Compound; Symmetry; Case; experiment; Functional; Remark; Result
Ga5CdLi6; P3m1, trigonal; -; -; SevenNet-0 (machine-learned potential); -; "shear modulus (Hill average) 4.53 GPa; Young's modulus (Hill average) 13.02 GPa; elastic constant C11 45.50 GPa; elastic constant C12 31.87 GPa; elastic constant C13 24.36 GPa; elastic constant C33 59.03 GPa"
TaNb5N6; Cm; -; -; r2SCAN meta-GGA; -; formation energy -1.3 eV per atom
AuAg3I4; P3m1, trigonal; -0.5% (0001) biaxial strain; -; PBE+D3(BJ); -; theoretical band gap 1.0 eV
AsTaTe4; Cmmm; -; -; DFT (PBE); -; volume 31 Å³ per atom
TiB2; P6/mmm; on the lattice of HfB2; -; DFT (PBEsol); -; "resistivity times mean free path, ρλ (in the basal plane) 23.61 10⁻¹⁶ Ω m²; resistivity times mean free path, ρλ (along c) 27.26 10⁻¹⁶ Ω m²"
ReWO6; P4/mmm, tetragonal; at 6 GPa; -; DFT (PBE); -; change in volume -2.382 %
CdZnS2; P-4m2; +2% uniaxial strain along [110]; -; HSE06 hybrid DFT; -; theoretical smallest direct gap 2.324 eV
tetragonal barium titanate; -; -1.2% (001) biaxial strain; unstrained BaTiO3 (tetragonal, P4mm): smallest direct gap 3.05 eV (single crystal, 298 K, from k^2 extrapolation, optical absorption edge); HSE03; -; theoretical smallest direct gap 3.694 eV
WNbO4; Pmn21, orthorhombic; +4.5% [100]/[001] shear strain; -; r2SCAN meta-GGA; -; "density of states within about 0.4 eV of the Fermi level 0.392 states/eV per atom; energy relative to the unstrained cell 8.678 meV/atom; shear stress 5.392 GPa"
MoW3S8; Imm2, orthorhombic; -3% (010) biaxial strain; Mo0.25W0.75S2 (alloy, P63/mmc): band gap 2.27 eV (1 layer, 300 K, scanning tunnelling spectroscopy); GFN1-xTB (tight binding); -; theoretical smallest direct gap 1.676 eV
Al2GaBN4; Ama2, orthorhombic; -; -; DFT (PBE); -; "density 4.130 g/cm³; mean distance to the nearest neighbour 1.733 Å; lattice constant a 6.029 Å; lattice constant b 6.026 Å; lattice constant c 8.434 Å"
ZrAl2MgO6; Pmma, orthorhombic; Pmma chemical order, 67% hetero-pairs; -; rigid-ion Morse (force field); -; "highest zone-centre vibration of the computed cell 924.9 cm⁻¹; energy relative to the Imm2 order 8.168 meV/atom"
SbB7P8; Imm2; -; -; PBE+D3(BJ); -; volume 16 Å³ per atom
W4SeTe7; P3m1, trigonal; -; -; rev-vdW-DF2; -; volume 25 Å³ per atom
TiTaN2; P4/mmm, tetragonal; +0.8% (001) biaxial strain; -; DFT-LDA; -; strain normal to the (001) plane -0.243 %
GeSi3O8; P2/m; -; -; PET-OMat-S (machine-learned potential); -; volume 8 Å³ per atom
AlGa3InN5; R3m, rhombohedral; -; -; DFT (PBE); -; theoretical smallest direct gap 0.792 eV
Cs2SeBr6 (cesium hexabromoselenate); Fm-3m, cubic; -; -; DFT (PBEsol); -; theoretical band gap 1.7 eV
BP (boron phosphide); Fmm2, orthorhombic; -; BP (cubic, F-43m): formation enthalpy -27.6 kcal/mol (298 K); r2SCAN+rVV10; -; formation energy -0.1 eV per atom
Tl2CO; P3m1, trigonal; in the In2CO lattice; -; DFT-LDA; -; "density of states within about 0.2 eV of the Fermi level 0.184 states/eV per atom; mean Fermi velocity 5.764 10⁵ m/s"
Mo4SeTe7; P3m1, trigonal; -; -; r2SCAN meta-GGA; doubtful: it includes the strain energy of another functional's geometry; formation energy -0.3 eV per atom
cubic scandium nitride; -; +1.12% [110]/[001] shear strain; ScN (Fm-3m): highest zone-centre phonon 340.7 cm⁻¹ (film, spectroscopic ellipsometry); PW91; without LO-TO splitting; highest zone-center phonon frequency 290 cm⁻¹
Cd4SeSTe2; Pm, monoclinic; -; -; Stillinger-Weber (force field); -; lowest optical phonon at the zone centre (negative if imaginary) 57.95 cm⁻¹
RbGeBrI2; Cm; +3.6% uniaxial strain along [001]; -; GW (G0W0@PBE); -; theoretical band gap 1.5 eV
TiTa2ZrSi4; Pmm2, orthorhombic; -; -; MACE-MPA-0 (machine-learned potential); without LO-TO splitting; highest zone-center phonon frequency 378 cm⁻¹
GaCo2LiO4; C2/m, monoclinic; -; -; DFT (PBEsol); -; "lattice constant a 11.00 Å; lattice constant b 2.827 Å; lattice constant c 5.057 Å; density 5.699 g/cm³; mean distance to the nearest neighbour 1.931 Å; β of the conventional cell 106.6 °"
LaLuO3; P3m1; -; -; PET-OMat-S (machine-learned potential); -; volume 15 Å³ per atom
Nb4Zr2C3N3; P3m1, trigonal; +1.2% (10-10) biaxial strain; -; DFT (PBE); -; theoretical band gap 0.0 eV
chalcopyrite ZnGeAs2; I-42d; -; volume 22.40 Å³/atom (diffraction); PET-MAD-S 1.6 (machine-learned potential); -; volume 23 Å³ per atom
Sc2CaSi2; P4mm, tetragonal; -; -; r2SCAN meta-GGA; doubtful: the gap is so narrow that the bands may be inverted; mean electron effective mass 2.14 electron masses
FeLaS3; R3m, rhombohedral; at 4.5 GPa; -; DFT (PBE); -; "density of states within about 0.4 eV of the Fermi level 0.654 states/eV per atom; largest spin moment on one atom 2.171 μB"
1T-SnSe2; P-3m1; -1% uniaxial strain along [1-100]; unstrained SnSe2 (CdI2 type (C6), P-3m1): smallest direct gap 1.62 eV (direct transition, optical absorption); HSE06@PBE; -; theoretical smallest direct gap 1.569 eV